V5Ge3 (P63/mcm): calculated and measured properties

### Volume
| source | value | notes |
|---|---|---|
| PET-OMat-S (machine-learned potential) | 14.1 Å³/atom | calculated |
| DFT-r2SCAN | 14.33 Å³/atom | calculated |
| DFT-PBEsol | 13.6 Å³/atom | calculated |
| r²SCAN+rVV10 | 14.16 Å³/atom | calculated |
| CHGNet 0.3.0 (machine-learned potential) | 14.07 Å³/atom | calculated |
| expt. | 14.23 Å³/atom | diffraction |